Formula	Space group	System	Method	Remark	Result	measured
LuYOsZn	F4̄3m	-	GGA-PBEsol	-	volume 19.4 Å³/atom	-
Ba3Mg2Hf3Sb10	Amm2	-	GGA-PBE	-	formation energy -0.38 eV/atom	-
murdochite-type Ni₆MnO₈	Fm3̄m	-1% uniaxial deformation along [110]	GGA-PBE	not the ground state	volume 9.8 Å³/atom	unstrained Ni6MnO8 (Fm-3m): volume 9.60 Å³/atom (diffraction)
GaAl₂N₃	I4̄m2	-	PBE+D3(BJ)	-	elastic constant C33 271.3 GPa; elastic constant C44 169.4 GPa	-
InTe (indium monotelluride)	C2/m	+1.5% equibiaxial strain in (001)	PET-OMAD-S+D3(BJ) (machine-learned potential)	doubtful: it relaxed to a cell whose proportions differ from the given one's by over 8%	energy relative to the unstrained cell -0.394 meV/atom; mean in-plane stress, positive in tension 0.972 GPa	-
SnSiGe₂	P3m1	P3m1-type order, 33% pairs of dissimilar atoms	LDA	doubtful: it includes the strain energy of another functional's geometry	formation energy 0.08 eV/atom	-
SrGeCl₄	P4/nmm	-	optB88-vdW	-	hole mass (harmonic mean over directions) 1.555 m_e	-
Sc2In3AlN6	Cm	-	MACE-MPA-0 (machine-learned potential)	-	bulk modulus 163 GPa	-
Ni₅Hg₄Ga	P4/m	-	GGA-PBE	-	density 12.77 g/cm³; mean distance to the nearest neighbour 2.595 Å; lattice constant a 7.115 Å; lattice constant c 2.995 Å; mean distance from the Hg site to its 14 nearest neighbours 2.918 Å	-
YF3	Pm-3m	started as Pm-3m	GGA-PBEsol	-	lowest optical phonon at the zone centre (negative if imaginary) 93.09 cm⁻¹; mean electronic relative permittivity 1.984; long-wavelength refractive index (mean over directions) 1.409; birefringence (extraordinary less ordinary index) 0.000	YF3 (Pnma): electronic permittivity 2.289 (along a, 295 K, polarized infrared reflectance), refractive index 1.46 (at 2500 nm)
SnSi	F-43m	-4.5% biaxial strain in the (111) plane	GFN1-xTB (tight binding)	without LO-TO splitting	highest zone-center phonon 376 cm-1	-
ZrSiC₂	R3m	+1.5% equibiaxial strain in (0001)	GGA-PBE	-	energy relative to the unstrained cell 5.516 meV/atom; mean in-plane stress, positive in tension 4.318 GPa	-
HfNb₂	Fd3̄m	-	SevenNet-l3i5 (machine-learned potential)	-	bulk modulus 139 GPa	-
LiMgAuSn	F4̄3m	-	MACE-MPA-0 (machine-learned potential)	without LO-TO splitting	highest zone-center phonon 278 cm-1	-
Ge₂N₂O	Cmc2₁	+1.6% equibiaxial strain in (001)	GGA-PBEsol	-	lattice constant a 9.489 Å; lattice constant b 5.876 Å; lattice constant c 5.107 Å; density 4.415 g/cm³; longest distance from Ge to its first shell of neighbours 1.844 Å; strain normal to the (001) plane -0.385 %	Ge2N2O (Cmc21): a = 9.312, b = 5.755, c = 5.105 Å (diffraction, on the paper's own axes)
CdZn₃O₄	Cm	+1.2% equibiaxial strain in (001)	PBE0@PBE	-	calculated smallest direct gap 2.667 eV	CdZn3O4 (alloy, P63mc): band gap 2.46 eV (film, near-band-edge luminescence)
face-centered cubic copper	-	-	EAM (force field)	-	shear modulus (Hill average) 47.95 GPa; Young's modulus (Hill average) 128.9 GPa; elastic constant C11 170.0 GPa; elastic constant C12 121.8 GPa; elastic constant C44 75.79 GPa; Poisson's ratio (Hill average) 0.344	shear modulus 45 GPa (approximate), Young's modulus 117 GPa (bulk material), C11 166.1 GPa (single crystal), C12 121.4 GPa (single crystal, 300 K), C44 75.3 GPa, Poisson's ratio 0.343 (A1 (fcc))
Hf₂SnTiS₈	-	isolated sheet	GGA-PBEsol	-	electron affinity 5.80 eV	-
TiSiC2	P3m1	+1% biaxial strain in the (0001) plane	LDA	-	strain normal to the (0001) plane -0.618 %	-
PdNiSi₂	Pmn2₁	-	PET-OMat-S (machine-learned potential)	-	shear modulus (Hill average) 56.11 GPa; Young's modulus (Hill average) 149.7 GPa	-
YScAl₂N₄	Pmm2	-2% equibiaxial strain in (001)	GGA-PBE	-	lattice constant a 3.018 Å; lattice constant b 4.500 Å; lattice constant c 6.247 Å; density 4.773 g/cm³; mean distance to the nearest neighbour 2.092 Å; shortest distance from N to its first shell of neighbours 2.011 Å	-
NaCl-type barium selenide	-	+3.6% uniaxial deformation along [111]	AM05	-	volume 36.2 Å³/atom	unstrained BaSe (Fm-3m): volume 35.94 Å³/atom (diffraction)
VCr₃C₄	Pmmm	-	PET-OMat-S (machine-learned potential)	-	volume 8.6 Å³/atom	-
InS (indium monosulfide)	-	isolated sheet, uniaxially strained by +2.4% along a shortest lattice vector, transverse dimensions unchanged	PBE+D3(BJ)+SOC	-	energy relative to the unstrained cell 3.344 meV/atom; uniaxial stress, positive in tension 1.312 N/m	-
NaAuCl₂	P4/mmm	-	PET-OMat-S (machine-learned potential)	-	lowest optical phonon at the zone centre (negative if imaginary) 35.02 cm⁻¹	-
CePtIn	P-62m	-	LDA	-	density of states within about 0.2 eV of the Fermi level 1.546 states/eV per atom	-
PbCaTi2O6	P4/mmm	-	GGA-PBEsol	-	calculated band gap 1.92 eV	-
BaPbPI	Pmm2	at 1.5 GPa	GGA-PBE	-	longest distance from P to its first shell of neighbours 3.036 Å; change in volume -8.028 %	-
GeHf₂O₆	C222	under 1 GPa pressure	GGA-PBE	doubtful	hole mass (harmonic mean over directions) 2.840 m_e	-
Sn₅C₇Si₄	P3m1	-	MACE-MPA-0 (machine-learned potential)	-	volume 14.7 Å³/atom	-
Ca₄P₂O	I4/mmm	+0.75% equibiaxial strain in (110)	LDA	-	lattice constant a 4.416 Å; lattice constant c 14.84 Å; density 2.734 g/cm³; mean distance to the nearest neighbour 2.489 Å; shortest distance from O to its first shell of neighbours 2.208 Å; longest distance from O to its first shell of neighbours 2.208 Å	unstrained Ca4P2O (I4/mmm): a = 4.497 Å
FeGeSi	Fmmm	+3% equibiaxial strain in (001)	TPSS	-	calculated band gap 0.00 eV	-